Calculated properties

antiperovskite BiMg₃N by r2SCAN+SOC => calculated energy gap 0.7 eV
BiSBr (space group P21/m), -1.6% biaxial strain in the (100) plane by GW (G0W0 from PBE) => calculated energy gap 2.2 eV; vs experiment: unstrained BiSBr (Pnma): band gap = 1.95 eV (experimental value quoted from Springer Materials)
O₆Sr₂TiZr (space group #12) by r2SCAN0 => calculated energy gap 5.3 eV
BaIrZn₃ (space group #107) by r2SCAN+SOC => calculated energy gap 0.0 eV
Ru₃Ta₄W (space group #123) by HSE06 hybrid DFT => calculated energy gap 0.0 eV
K₄Sb₂Zn (space group #166), (101̄0) in-plane biaxial strain of -1% by DD-RSH-CAM => calculated energy gap 2.0 eV
GeInTe₃ (space group #162) by rVV10 (remark: doubtful: the gap is so narrow that the bands may be crossed or inverted) => calculated energy gap 0.0 eV
Hf2Mo (space group P4/mmm), on the lattice of Ta2Mo by HSE06 hybrid DFT => calculated energy gap 0.0 eV
In₃N₇Sc₄ (space group #160), uniaxially strained by -4.5% along [0001], zero transverse strain by HSE06 hybrid DFT => calculated energy gap 1.9 eV
Cs₂KRbSe₂ (space group #115) by HSE06 hybrid DFT => calculated energy gap 2.6 eV
As₄Cl₄S₃Se (space group #8) by DD-RSH-CAM => calculated energy gap 2.4 eV
CdPb₂S₃ (space group #71), (001) biaxial strain, ε∥ = +1.6%, ε⊥ = 0 by HSE06 hybrid DFT => calculated energy gap 1.2 eV
AlBIn₂Sb₄ (space group #6) by r2SCAN meta-GGA => calculated energy gap 0.0 eV
AlAs₂In₃P₂ (space group #35) by GW (G0W0 from HSE06) => calculated energy gap 1.5 eV
GeIrTi (space group #187) by optB88-vdW => calculated energy gap 0.0 eV; vs experiment: GeIrTi (Pnma): band gap = 0 eV (a metal, no gap)
AlB₂N₃ (space group #44), [010] axis strained uniaxially by -1.5% by HSE06 hybrid DFT => calculated energy gap 4.5 eV
HfNb2CN2 (space group Immm) by HSE06 hybrid DFT => calculated energy gap 0.0 eV
CsRbPdH2 (space group R3m) by HSEsol => calculated energy gap 2.6 eV
Ir2C (space group Pnnm) by AM05 => calculated energy gap 0.0 eV
NiO₃Si (space group #148) by GGA-PBEsol => calculated energy gap 0.9 eV
Hf₂IrO₈V (space group #35), in the Hf₂NbIrO₈ lattice by HSE06 hybrid DFT => calculated energy gap 1.2 eV
As₂B₂BaO₇ (space group #155) by B1WC => calculated energy gap 5.0 eV
weberite-type La3TaO7 (space group Cmcm), +1% uniaxial strain along [100], other dimensions held by evGW0@r2SCAN => calculated energy gap 5.8 eV; vs experiment: unstrained La3TaO7 (orthorhombic weberite, Cmcm): band gap = 4.6 eV
chalcopyrite MgP₂Si, [001] axis strained uniaxially by -2.25% by HSE06 hybrid DFT => calculated energy gap 1.9 eV; vs experiment: unstrained MgP2Si (chalcopyrite, I-42d): band gap = 2.03 eV (298 K, pseudodirect, E perpendicular to c, photoconductivity)
orthorhombic perovskite GaLaO₃, strained +3.6% in shear between [100] and [010] by DFT-LDA => calculated energy gap 3.6 eV; vs experiment: unstrained GaLaO3 (Pnma): band gap = 4.4 eV
Mn₃Si (space group #223) by HSE06 hybrid DFT => calculated energy gap 0.0 eV; vs experiment: Mn3Si (Fm-3m): band gap = 0 eV (metallic, no gap)
AgSiSr (space group #194) by HSE06 hybrid DFT => calculated energy gap 0.0 eV
Ta3Mo5 (space group Fmmm), on the lattice of W3Mo5 by r2SCAN+SOC => calculated energy gap 0.0 eV
Fr2TlInBr6 (space group Fm-3m) by r2SCAN meta-GGA => calculated energy gap 2.1 eV
InZn₃ (space group #139) by HSEsol+SOC => calculated energy gap 0.0 eV
InSbSn (space group #186) by WC => calculated energy gap 0.0 eV
AsGa₇P₃Sb₃ (space group #160) by HSE12+SOC (remark: doubtful: the gap is so narrow that the bands may be crossed or inverted) => calculated energy gap 0.1 eV